DFT results

Crystal & Space group & System & Method & Bulk elastic modulus [GPa] & experimental value \\
\hline
marcasite iron disulfide & Pnnm & - & DFT (PBEsol) & 174 & bulk modulus 146.5 GPa (powder, high-pressure X-ray diffraction) \\
Na (sodium) & Im$\bar{3}$m & - & AM05 & 10 & bulk modulus 6.8 GPa (bcc, 298 K) \\
ThNi2P2 & P4/nmm & - & DFT (PBEsol) & 178 & - \\
MgZnO2 & R-3m & - & DFT (LDA) & 192 & - \\
Li2Pb & Fd-3m & - & DFT (PBE) & 25 & - \\
Cs$_2$NiO$_2$ & I4/mmm & lattice parameters set to Rb$_2$NiO$_2$ values & MACE-MPA-0 (machine-learned potential) & 45 & - \\
LaZrGa2Pb2 & Amm2 & - & PET-OMat-S (machine-learned potential) & 53 & - \\
Cr$_3$Ga$_2$W$_3$ & Pmm2 & - & PET-OMat-S (machine-learned potential) & 203 & - \\